Computed values

Calculations on HfIr₆Sn [P4/mmm] with mBEEF yield a mean atomic volume of 14.8 Å^3/atom.
With PBEsol, we obtain for Ni₃Sb [P6₃/mmc] a C33 of 298.9 GPa, a C44 of 54.09 GPa, a VRH Poisson's ratio of 0.348, a polycrystalline P-wave velocity of 5.298 km s⁻¹, a polycrystalline shear wave velocity of 2.555 km s⁻¹ and a Debye temperature Θ_D from the average sound velocity of 369.1 K.
Calculations on Li₂CdSiSe₃Te [Cm] (0.5 GPa) with HSE06 yield a mean atomic volume of 25.1 Å^3/atom.
Calculations on B₈N₃As₄Sb [P3m1] with MACE-MPA-0 (machine-learned potential) (remark: without LO-TO splitting) yield a highest-frequency Γ mode without LO–TO splitting of 941 cm-1.
With EAM (force field), we obtain for FePtPd₂ [P3m1] a mean atomic volume of 13.8 Å^3/atom.
Calculations on AgCu₂AsSO₃ [Cm] with PBEsol yield a ΔH_f of -0.55 eV atom⁻¹.
Calculations on Sc₃ZrRu₄ [C2/m] with PBEsol (remark: without LO-TO splitting) yield a highest-frequency Γ mode without LO–TO splitting of 267 cm-1.
Calculations on Mn₈V₃CrIr₄ [Pm3̄m] (lattice parameters set to Ti₈V₃CrIr₄ values) with PBEsol+DMFT yield a computed electronic band gap of 0.00 eV.
With r2SCAN+rVV10, we obtain for 1T-TiTe₂ [P3̄m1] (uniaxial [112̄0] strain of -1%) an average DOS within approximately ±0.2 eV of the Fermi level of 0.420 states/eV per atom and a mean magnitude of the group velocity on the Fermi surface of 4.139 10⁵ m/s.
Calculations on CsRbReO₄ [I4̄] with r2SCAN yield a C44 of 0.41 GPa and a VRH Poisson's ratio of 0.444.
Calculations on C₉H₇N₅ [P1̄] (4.5 GPa) with r2SCAN+D3(BJ)-ATM yield a mean atomic volume of 8.3 Å^3/atom. Measurements on C9H7N5 (P-1) at ambient pressure find a volume of 10.68 Å³/atom (293 K, diffraction).
Calculations on Ag₂AlInS₂Te₂ [C2] with DD-r2SCANH yield a computed smallest direct gap of 1.779 eV.
With LDA, we obtain for V₈CrW₃ [C2/m] an average DOS within approximately ±0.4 eV of the Fermi level of 1.166 states/eV per atom.
Calculations on NiCu₄ [P4₂/m] (4 GPa) with LDA (VWN) yield a computed electronic band gap of 0.00 eV. As measured, Cu0.8Ni0.2 (alloy) at ambient pressure has a band gap of 0 eV (metallic, no gap).
Calculations on Sc₄Ru [I4/m] (lattice parameters set to Sc₄Co values) with r2SCAN yield a computed electronic band gap of 0.00 eV.
Calculations on K3Mg2F7 [I4/mmm] with PET-MAD-S 1.6 (machine-learned potential) yield a mean atomic volume of 13.8 Å^3/atom.